Simulation summary

Calculations on NaBiTe2 (space group P4/mmm) with r²SCAN (remark: doubtful) yield a density of electronic states g(E) within roughly 0.2 eV on either side of the Fermi level of 0.186 states/eV per atom.
With SevenNet-l3i5 (machine-learned potential), we obtain for ZrMoSe8 (space group P422) an elastic stiffness coefficient c44 of 15.48 GPa, a ν (Hill average) of 0.275, an aggregate compressional wave velocity VP of 3.118 km/s, a transverse acoustic velocity vT in polycrystalline form of 1.736 km/s and a θD^el of 199.7 K.
Calculations on goethite (HFeO2) (space group Pnma) (without spin polarization) with r2SCAN+rVV10 (remark: doubtful: it includes the strain energy of another functional's geometry) yield a ΔE relative to the FM-initialized calculation of 765.8 meV per Fe atom.
With AM05, we obtain for HfTiPtSe6 (space group P3m1) a theoretical band gap Eg of 0.00 eV.
Calculations on CoSnN2 (space group P3m1) with PBE yield a heat of formation of 0.46 eV per atom.
With PBEsol, we obtain for LaHfTaO6 (space group P312) a harmonic average of the effective mass of holes over crystal directions of 2.118 mₑ.
Calculations on LaYAl2O6 (space group I-42m) with PBEsol yield a cell length a of 5.258 Å, a c-axis length of 7.538 Å, a density ρ of 6.021 g/cm3, an average nearest-neighbor distance of 1.993 Å, a minimum first-shell coordination distance d_min of O of 1.885 Å and a longest O bond length in the first coordination shell of 1.899 Å.
With PBE+D3, we obtain for elpasolite (K2NaAlF6) (+0.75% biaxial strain parallel to (111)) an average volume per atom of 14.2 Å^3/atom. When unstrained K2NaAlF6 (Fm-3m) is measured, the volume is 13.36 Å³/atom (diffraction).
Calculations on NiAs-type CrAs with PBE (remark: doubtful) yield a mean Fermi speed of 3.895 10⁵ m/s.
With GLLB-SC, we obtain for ScGe2SbTe5 (space group P3m1) an electron effective mass of 0.32 mₑ.
With SevenNet-0 (machine-learned potential), we obtain for W3Co2Ni (space group P-3m1) a lowest ω_opt(Γ) (< 0 if imaginary) of 56.33 1/cm.
Calculations on SmFe2S4 (space group Cccm) with PBE yield a cell length a of 5.617 Å, a lattice constant b of 9.976 Å and a c-axis length of 9.989 Å.